Simulation summary

crystal & space group & system & method & remark & calculated lowest direct bandgap [eV] & experimental value \\
\hline
rhombohedral NaN3 (sodium nitride) & R-3m, #166 & +3% [11-20] uniaxial strain & HSE06@PBE & doubtful: the cells may differ in a second way, such as a distortion that only some of them made, so their differences needn't come from the stated change & 5.816 & - \\
tetragonal TiSiC2 & P-4m2, #115 & - & PBEsol & - & 0.361 & - \\
rutile SnO2 & P42/mnm, #136 & ε_biax = +0.75% in the (001) plane & AM05 & - & 0.246 & unstrained SnO2 (rutile, P42/mnm): band gap = 3.8 eV (powder, UV-vis-NIR diffuse reflectance) \\
tetragonal AlB3N4 & P-4m2, #115 & ε_biax = -2.25% in the (100) plane, all other strains zero & PBE0@PBE & - & 5.294 & - \\
trigonal Li2ZrN2 (lithium zirconium nitride) & P-3m1, #164 & +2% [11-20] uniaxial strain & GW (G₀W₀@PBEsol) & - & 3.394 & - \\
cubic ZnSe & - & - & PBE & - & 1.373 & band gap = 2.7 eV (zincblende, 298 K) \\
greenockite (CdS) & - & - & HSE06 & - & 1.968 & band gap = 2.4 eV (greenockite) \\
zinc-blende ZnO & - & - & HSE06 & - & 2.377 & band gap = 3.27 eV (zinc blende) \\
rock-salt CaSe & Fm-3m & at 2 GPa & PBE+D3(BJ) & - & 2.866 & CaSe (Fm-3m) at ambient pressure: smallest direct gap = 4.9 eV (at an unstated temperature) \\
rhombohedral GaBO3 & R-3c, #167 & fixed InBO3 cell & PBEsol & - & 1.950 & - \\
cubic BP & - & ε_biax = -1.5% in the (111) plane & PBEsol & - & 3.138 & BP (F-43m): smallest direct gap = 4.25 eV (film, photo- and electroreflectance) \\
trigonal Al3AsSb2 & P3m1, #156 & +1.5% [0001] uniaxial strain & LAK & - & 0.896 & - \\
zinc-blende CdSe & - & - & HSEsol & - & 1.415 & band gap = 1.67 eV (zincblende) \\
tetragonal BaMoO4 & - & pressure: 6 GPa & HSE06@PBE & - & 5.871 & BaMoO4 (I41/a) at ambient pressure: band gap = 4.43 eV (Urbach fit of absorption edge) \\
zinc-blende InP & F-43m, #216 & ε_biax = -1.5% in the (001) plane & PBE+D3(BJ) & - & 0.714 & unstrained InP (cubic (-43m), F-43m): band gap = 1.35 eV \\
tetragonal Ga2AsN & P-4m2, #115 & - & PBE0 & doubtful: the k-mesh, or the interpolation on it, may be too coarse & 0.536 & - \\